DFT results

When Al4GeO8 [C2/m] (-1% uniaxial strain along [100]) is calculated with DFT (LDA), the computed VBM–CBM gap is 3.90 eV. We ran DFT-HSE06 on ZnHfN2 [P3m1] ([0001] axis strained uniaxially by +4.5%) and found that its computed VBM–CBM gap is 2.72 eV. When Ag5Sn [C2] (-1% isotropic strain within the (100) plane) is calculated with vdW-DF3-opt2, the computed VBM–CBM gap is 0.00 eV. When CdAu2Sn [Pm] is calculated with optB86b-vdW, the computed VBM–CBM gap is 0.00 eV. We ran r2SCAN+SOC on Al2CS [P-4m2] and found that its computed VBM–CBM gap is 0.80 eV. We ran DFT-r2SCAN on RbKAuAs [Ama2] (at 1.5 GPa) and found that its computed VBM–CBM gap is 1.25 eV. When CsK2TlCl4 [P2/m] (+2.4% isotropic strain within the (001) plane) is calculated with r2SCAN+SOC, the computed VBM–CBM gap is 4.21 eV. When In3GaP3Sb [R3m] ([1-100] axis strained uniaxially by +3%) is calculated with DFT-PBEsol, the computed VBM–CBM gap is 0.00 eV. When Ga6P3Sb2As [Cm] is calculated with HSEsol, the computed VBM–CBM gap is 1.00 eV. We ran DFT-HSE06 on KLiZnTe2 [P3m1] and found that its computed VBM–CBM gap is 1.68 eV. We ran MS0 on TaNO [I41md] (-4.5% biaxial strain in the (001) plane, other dimensions held) and found that its computed VBM–CBM gap is 2.02 eV. Measurements on unstrained TaNO (P21/c) find a band gap of 2.4 eV (powder, diffuse reflectance). We ran HSE12s on GeC [R-3m] (-0.5% isotropic strain within the (0001) plane) and found that its computed VBM–CBM gap is 1.05 eV. When Au2BrI [P-421m] (-1% uniaxial strain along [110]) is calculated with GW (G₀W₀@HSE06), the computed VBM–CBM gap is 2.52 eV. When La2O2Te [I4/mmm] is calculated with SCAN0, the computed VBM–CBM gap is 3.70 eV. We ran DFT-HSE06 on BaZrV2O8 [P-3m1] and found that its computed VBM–CBM gap is 4.64 eV. When ZrNbGe [I4/mmm] is calculated with PBEsol+DMFT, the computed VBM–CBM gap is 0.00 eV. When AlB2-type HfB2 ([11-20] axis strained uniaxially by -3%) is calculated with MN12-SX, the computed VBM–CBM gap is 0.00 eV. When unstrained HfB2 (P6/mmm) is measured, the band gap is 0 eV (a metal, no gap). When GaGe2Sb [I-42d] (at 3 GPa) is calculated with r2SCAN+D3(BJ)-ATM+SOC, the computed VBM–CBM gap is 0.16 eV. We ran rSCAN on CaY2SnC [P4/mmm] and found that its computed VBM–CBM gap is 0.00 eV. When BaSr5O6 [P-62m] is calculated with DFT-r2SCAN, the computed VBM–CBM gap is 3.35 eV. We ran ωB97X on Lu2Se3 [C2/m] and found that its computed VBM–CBM gap is 6.36 eV. We ran DFT-HSE06 on KBr2 [R-3m] and found that its computed VBM–CBM gap is 2.78 eV. We ran BEEF-vdW on MgTl2S4 [R-3m] and found that its computed VBM–CBM gap is 0.45 eV. We ran DD-r2SCANH on ZnSiF6 [Fm-3m] and found that its computed VBM–CBM gap is 13.03 eV.